Simulation summary

compound  space group  case  measured  theory  remark  result
AgAlCl$_4$ (silver aluminum chloride)  P$\bar{1}$  -  -  HSE06@PBE  -  calculated bandgap 4.5 eV
CsK3Hg4Sb4  P2/m  In substituting for Hg (site 1 of 2), 12.5% In  -  GGA-PBE  doubtful  total magnetic moment per cell 0.334 μ_B; highest spin magnetic moment among all atomic sites 0.027 μ_B
trigonal Te  P3$_1$21  neutral F at an interstitial site (F$_\text{i}$), 27-atom host supercell, chemical potentials taken from the elemental phases  -  PET-MAD-S 1.6 (machine-learned potential)  -  E$_f$ -1.7 eV
Nb  Im-3m  -  -  GGA-PBE  -  electronic density of states near the Fermi level (within about 0.2 eV) 1.531 states/eV per atom; average Fermi velocity 5.542 10⁵ m/s
TaNbC2  P-6m2  (11-20) surface, 7.6 Å film  -  GGA-PBE  -  workfunction 3.9 eV
Pt$_2$SSe$_3$  P3m1  neutral Se on the S site (Se$_\text{S}$), 24-atom host supercell, chemical potentials taken from the elemental phases  -  PBE+D3(BJ)  -  E$_f$ 0.1 eV
LuTlAsCl  R3m  two-dimensional crystal, 4 ML  -  PBE+D3(BJ)  -  cleavage energy E$_{cl}$ 0.3 J m⁻²
NiPt3Pd2Au2  Fmm2  -  -  revPBE  doubtful: the average over energy may be far from the value at the Fermi level itself, and can even change the other way  electronic density of states near the Fermi level (within about 0.4 eV) 1.221 states/eV per atom; spin polarisation near the Fermi level -32.57 %
rock-salt PbTe  -  (110) surface plane, 11.6 Å thick  PbTe (Fm-3m): electron affinity 4.6 eV (photoemission)  revPBE  -  CBM depth below vacuum 4.1 eV
D019 WCo$_3$  P6$_3$/mmc  -  -  GGA-PBE  -  net magnetization 0.2 μB/atom
Pb2SSe  R-3m  (11-20) surface, 4.3 Å film  -  GGA-PBEsol  -  CBM depth below vacuum 3.2 eV
WMoC (tungsten molybdenum carbide)  P2$_1$2$_1$2  (010) surface plane, 5.2 Å thick  -  vdW-DF-cx  -  electronic density of states near the Fermi level (within about 0.2 eV) 0.650 states/eV per atom
HfTiN (hafnium titanium nitride)  Cmmm  (100) surface plane, 10.4 Å thick  -  revPBE  -  workfunction 2.9 eV
B2 BeCo  -  (110) surface plane, 9.2 Å thick  -  GGA-PBEsol  doubtful: it includes the strain energy of another functional's geometry  surface energy 3.5 J m⁻²
chalcopyrite MgSiAs$_2$  -  P substituting for As (P$_\text{As}$), substituted fraction x = 1/16  undoped MgSiAs2 (I-42d): band gap 1.83 eV  HSE06@PBE  -  calculated largest gap near E$_F$ 1.795 eV; calculated HOMO-LUMO gap 1.795 eV
W$_2$Mo$_3$S$_3$Se$_7$  Cm  neutral S on the Mo site (S$_\text{Mo}$) (next to 6 Se), 30-atom host supercell, chemical potentials taken from the elemental phases  -  GGA-PBEsol  doubtful: it includes the strain energy of another functional's geometry  E$_f$ 4.6 eV
YScAl$_2$O$_6$ (yttrium scandium aluminum oxide)  R32  -  -  SevenNet-l3i5 (machine-learned potential)  doubtful: the cell and its end members may not have kept one structure  mixing energy relative to YAlO$_3$ and ScAlO$_3$ in the R$\bar{3}$c structure 14.96 meV per atom
Heusler LiPd$_2$Ge  Fm$\bar{3}$m  neutral Ge on the Pd site (Ge$_\text{Pd}$), 32-atom host supercell, chemical potentials taken from the elemental phases  -  rSCAN  doubtful: it includes the strain energy of another functional's geometry  E$_f$ 1.3 eV
gamma-TaNO  -  (110) surface plane, 11.1 Å thick  -  LDA  -  CBM depth below vacuum 4.6 eV
TiTaAlC (titanium tantalum aluminum carbide)  P$\bar{3}$m1  -  -  r2SCAN+SOC  -  electronic density of states near the Fermi level (within about 0.2 eV) 0.264 states/eV per atom
rock-salt TiN  Fm-3m  (001) surface, 8.3 Å film  -  GGA-PBE  -  electronic density of states near the Fermi level (within about 0.2 eV) 0.526 states/eV per atom
GeSi3  R3m  (11-20) surface, 7.8 Å film, hydrogen-capped  -  PBE0@PBE  -  calculated bandgap 2.5 eV
ZnSiCS  R3m  sheet, 2 layers  -  PBE+D3(BJ)  -  mean distance to the closest neighbouring atom 1.954 Å; distance between the outermost atomic planes 9.080 Å; average layer spacing d$_{avg}$ 5.901 Å
In$_2$SeS  P3m1  two-dimensional crystal, 4 ML  -  revPBE+D3(BJ)  doubtful  CBM depth below vacuum 4.3 eV